First-principles data

Ca2GeO10Si3 (No. 2) by r²SCAN -> unit-cell edge length a 5.298 Å, b 5.351 Å, lattice parameter c 6.667 Å, volumetric mass density 3.952 g/cm3, average distance from each atom to its closest neighbor 1.735 Å
AuInSn (No. 166) by PBEsol -> unit-cell edge length a 4.670 Å, lattice parameter c 22.88 Å, volumetric mass density 9.927 g/cm3, average distance from each atom to its closest neighbor 2.832 Å
Cd2HgMgSSe3 (No. 6) by HSE06 -> unit-cell edge length a 7.367 Å, b 4.281 Å, lattice parameter c 7.394 Å, volumetric mass density 5.422 g/cm3, average distance from each atom to its closest neighbor 2.571 Å, cell angle beta (conventional cell) 109.3 deg
Ga5AlP4As2 (P3m1), +1% uniaxial strain along [11-20] by HSE06 -> unit-cell edge length a 3.913 Å, lattice parameter c 19.47 Å, volumetric mass density 4.149 g/cm3, average distance from each atom to its closest neighbor 2.350 Å, shortest center-to-vertex distance in the Al coordination polyhedron 2.405 Å, d_max from Al to its first coordination shell 2.526 Å
CaGe3S4 (No. 6) by rVV10 -> unit-cell edge length a 4.082 Å, b 3.890 Å, lattice parameter c 11.32 Å, volumetric mass density 3.569 g/cm3, average distance from each atom to its closest neighbor 2.572 Å, cell angle beta (conventional cell) 91.63 deg
ordered Sc0.5Al0.5N (No. 123) by r²SCAN -> unit-cell edge length a 3.049 Å, lattice parameter c 4.324 Å, volumetric mass density 4.127 g/cm3, average distance from each atom to its closest neighbor 2.156 Å, shortest center-to-vertex distance in the Al coordination polyhedron 2.156 Å, d_max from Al to its first coordination shell 2.162 Å
CsTlO2 (R-3m) by r²SCAN -> unit-cell edge length a 3.551 Å, lattice parameter c 20.12 Å, volumetric mass density 8.373 g/cm3, average distance from each atom to its closest neighbor 2.515 Å, average distance between Tl and its 6 nearest neighbours 2.350 Å; vs lab value: a = 3.39, c = 20.8 Å (α-NaFeO2 type)
Al4Ga3InP8 (No. 160) by r²SCAN -> unit-cell edge length a 3.903 Å, lattice parameter c 76.61 Å, volumetric mass density 3.350 g/cm3, average distance from each atom to its closest neighbor 2.374 Å
ordered Sn0.5Ge0.2Si0.3 (No. 44) by r²SCAN -> unit-cell edge length a 4.252 Å, b 4.276 Å, lattice parameter c 30.47 Å, volumetric mass density 4.934 g/cm3, average distance from each atom to its closest neighbor 2.580 Å, shortest center-to-vertex distance in the Si coordination polyhedron 2.460 Å
CuHfIr (No. 63), -1.6% biaxial strain in the (010) plane by r²SCAN -> unit-cell edge length a 4.127 Å, b 9.261 Å, lattice parameter c 4.977 Å, volumetric mass density 15.16 g/cm3, average distance from each atom to its closest neighbor 2.589 Å, shortest center-to-vertex distance in the Ir coordination polyhedron 2.580 Å
AlBCu2S4 (No. 82), +1.6% biaxial strain in the (001) plane by HSE06 -> unit-cell edge length a 5.250 Å, lattice parameter c 9.633 Å, volumetric mass density 3.666 g/cm3, average distance from each atom to its closest neighbor 2.083 Å, shortest center-to-vertex distance in the Cu coordination polyhedron 2.305 Å, d_max from Cu to its first coordination shell 2.380 Å
Al6As4InSb3 (No. 12) by r²SCAN -> unit-cell edge length a 12.92 Å, b 3.829 Å, lattice parameter c 11.97 Å, volumetric mass density 5.286 g/cm3, average distance from each atom to its closest neighbor 2.657 Å, cell angle beta (conventional cell) 92.92 deg
PtS3Se3Sn2 (No. 8), -1% biaxial strain in the (001) plane by r2SCAN+rVV10 -> unit-cell edge length a 18.92 Å, b 3.666 Å, lattice parameter c 5.973 Å, volumetric mass density 6.137 g/cm3, average distance from each atom to its closest neighbor 2.509 Å, shortest center-to-vertex distance in the Sn coordination polyhedron 2.552 Å
ordered Zr0.5Ti0.5Te2 (No. 10), -1.2% biaxial strain in the (100) plane by r2SCAN+D3(BJ) -> unit-cell edge length a 6.652 Å, b 3.840 Å, lattice parameter c 6.656 Å, volumetric mass density 6.343 g/cm3, average distance from each atom to its closest neighbor 2.797 Å, shortest center-to-vertex distance in the Te coordination polyhedron 2.778 Å; vs lab value: Zr0.5Ti0.5Te2 (P2/m): c = 6.55 Å (X-ray diffraction, on the paper's own axes)
C2Eu (No. 139), +1% biaxial strain in the (001) plane by PBEsol -> unit-cell edge length a 3.847 Å, lattice parameter c 6.414 Å, volumetric mass density 6.156 g/cm3, average distance from each atom to its closest neighbor 1.708 Å, shortest center-to-vertex distance in the Eu coordination polyhedron 2.568 Å, d_max from Eu to its first coordination shell 2.794 Å
PPdY (No. 194), +2% biaxial strain in the (0001) plane by r²SCAN -> unit-cell edge length a 4.229 Å, lattice parameter c 7.426 Å, volumetric mass density 6.533 g/cm3, average distance from each atom to its closest neighbor 2.650 Å, shortest center-to-vertex distance in the Pd coordination polyhedron 2.442 Å, d_max from Pd to its first coordination shell 2.442 Å
chalcopyrite CuGaTe2 (I-42d), +0.75% uniaxial strain along [001] by HSE06 -> unit-cell edge length a 6.047 Å, lattice parameter c 12.12 Å, volumetric mass density 5.821 g/cm3, average distance from each atom to its closest neighbor 2.609 Å, shortest center-to-vertex distance in the Te coordination polyhedron 2.597 Å, d_max from Te to its first coordination shell 2.644 Å; vs lab value: unstrained CuGaTe2 (I-42d): a = 5.99, c = 11.91 Å (experimental value quoted from Hahn et al.); unstrained CuGaTe2 (chalcopyrite, I-42d): density = 5.99 g/cm³
Cu4Sn (No. 87), +1.6% biaxial strain in the (001) plane by r²SCAN -> unit-cell edge length a 6.041 Å, lattice parameter c 3.717 Å, volumetric mass density 9.131 g/cm3, average distance from each atom to its closest neighbor 2.587 Å, shortest center-to-vertex distance in the Sn coordination polyhedron 2.675 Å, d_max from Sn to its first coordination shell 2.715 Å
Br4InK2Tl (No. 10) by r²SCAN -> unit-cell edge length a 8.107 Å, b 4.682 Å, lattice parameter c 8.187 Å, volumetric mass density 4.059 g/cm3, average distance from each atom to its closest neighbor 3.307 Å, cell angle beta (conventional cell) 109.3 deg
CCs (No. 189) by r²SCAN -> unit-cell edge length a 8.609 Å, lattice parameter c 5.968 Å, volumetric mass density 3.769 g/cm3, average distance from each atom to its closest neighbor 2.323 Å; vs lab value: a = 8.637 Å
B1 CTi by r²SCAN -> unit-cell edge length a 4.328 Å, volumetric mass density 4.907 g/cm3, average distance from each atom to its closest neighbor 2.164 Å, average distance between C and its 6 nearest neighbours 2.164 Å; vs lab value: a = 4.327 Å (NaCl type, bulk), density = 4.92 g/cm³ (cubic, theoretical)
AsBi3Ga3In (No. 38) by r²SCAN -> unit-cell edge length a 4.450 Å, b 8.883 Å, lattice parameter c 12.58 Å, volumetric mass density 6.849 g/cm3, average distance from each atom to its closest neighbor 2.631 Å, shortest center-to-vertex distance in the Ga coordination polyhedron 2.508 Å
ordered Rb0.75K0.25I (No. 65), -1% biaxial strain in the (001) plane by r²SCAN -> unit-cell edge length a 10.26 Å, b 14.51 Å, lattice parameter c 5.221 Å, volumetric mass density 3.431 g/cm3, average distance from each atom to its closest neighbor 3.607 Å, shortest center-to-vertex distance in the K coordination polyhedron 3.567 Å
TiPtS2Se2 (P-3m1), at 3 GPa by r2SCAN+D3(BJ) -> unit-cell edge length a 3.515 Å, lattice parameter c 10.62 Å, volumetric mass density 6.797 g/cm3, average distance from each atom to its closest neighbor 2.453 Å, shortest center-to-vertex distance in the Se coordination polyhedron 2.532 Å, d_max from Se to its first coordination shell 2.532 Å
ordered Sn0.125Ge0.125Si0.75 (No. 25), at 1 GPa by HSE06 -> unit-cell edge length a 3.942 Å, b 3.942 Å, lattice parameter c 11.20 Å, volumetric mass density 3.432 g/cm3, average distance from each atom to its closest neighbor 2.392 Å, shortest center-to-vertex distance in the Ge coordination polyhedron 2.405 Å
GeSe6Sn5 (No. 12) by r²SCAN -> unit-cell edge length a 7.311 Å, b 12.62 Å, lattice parameter c 7.293 Å, volumetric mass density 5.963 g/cm3, average distance from each atom to its closest neighbor 2.914 Å, cell angle beta (conventional cell) 109.4 deg
ordered Sn0.75Ge0.25O2 (No. 12) by r²SCAN -> unit-cell edge length a 9.292 Å, b 6.246 Å, lattice parameter c 4.694 Å, volumetric mass density 6.788 g/cm3, average distance from each atom to its closest neighbor 1.961 Å, cell angle beta (conventional cell) 90.24 deg
AlPt4Ti (No. 65), +2% biaxial strain in the (001) plane by r²SCAN -> unit-cell edge length a 4.137 Å, b 11.41 Å, lattice parameter c 3.871 Å, volumetric mass density 15.54 g/cm3, average distance from each atom to its closest neighbor 2.603 Å, shortest center-to-vertex distance in the Pt coordination polyhedron 2.581 Å
β-CN2Sr (No. 166) by PBEsol -> unit-cell edge length a 3.946 Å, lattice parameter c 15.07 Å, volumetric mass density 3.130 g/cm3, average distance from each atom to its closest neighbor 1.580 Å, shortest center-to-vertex distance in the N coordination polyhedron 1.237 Å, d_max from N to its first coordination shell 1.237 Å; vs lab value: a = 3.973, c = 15.028 Å (293 K, diffraction)
O6P2Pd (No. 53) by HSE06 -> unit-cell edge length a 12.44 Å, b 4.707 Å, lattice parameter c 4.375 Å, volumetric mass density 3.426 g/cm3, average distance from each atom to its closest neighbor 1.569 Å, shortest center-to-vertex distance in the O coordination polyhedron 1.491 Å; vs lab value: a = 12.472, b = 4.571, c = 4.233 Å (diffraction, on the paper's own axes)
IrNb (No. 11) by PBEsol -> unit-cell edge length a 2.822 Å, b 4.570 Å, lattice parameter c 4.898 Å, volumetric mass density 15.05 g/cm3, average distance from each atom to its closest neighbor 2.637 Å, cell angle beta (conventional cell) 94.93 deg; vs lab value: IrNb (L1_0, P4/mmm): density = 15.2 g/cm³
TaNi2Ge3 (P4/mmm) by r²SCAN -> unit-cell edge length a 2.926 Å, lattice parameter c 10.01 Å, volumetric mass density 10.00 g/cm3, average distance from each atom to its closest neighbor 2.544 Å, average distance between Ge and its 4 nearest neighbours 2.533 Å